Computed values

r²SCAN predicts that YHfN2 (space group R-3m) has a volume of 13 Å³ per atom.
r2SCANh predicts that BiAl7Te16O44 (space group P1) has a volume of 15 Å³ per atom.
r2SCAN+U+rVV10 predicts that Ba2MnI6 (space group P21/c) has a volume of 40 Å³ per atom.
HSE gives copper magnesium tin sulfide (space group I-42m) a volume of 21 Å³ per atom.
r²SCAN predicts that Ag5Se3 (space group C2/m) has a volume of 22 Å³ per atom.
r2SCAN+rVV10 predicts that CuGaGeTe4 (space group I-4) has a volume of 29 Å³ per atom.
r2SCAN+rVV10 gives Ni2VTe3 (space group P63/mmc) a volume of 20 Å³ per atom.
HSEsol gives Hg2Cd2ZnSe5 (space group I-4m2) a volume of 27 Å³ per atom.
r2SCAN+rVV10 gives CaPdCu (space group Pnma) a volume of 19 Å³ per atom.
r²SCAN predicts that HfAgGa (space group P-6m2) has a volume of 18 Å³ per atom.
r²SCAN predicts that strontium orthovanadate (space group R-3) has a volume of 14 Å³ per atom. Experiment gives Sr3V2O8 (R-3m) a volume of 14.10 Å³/atom (diffraction).
r2SCAN+U gives CaZn(CO3)2 (space group R-3) a volume of 11 Å³ per atom.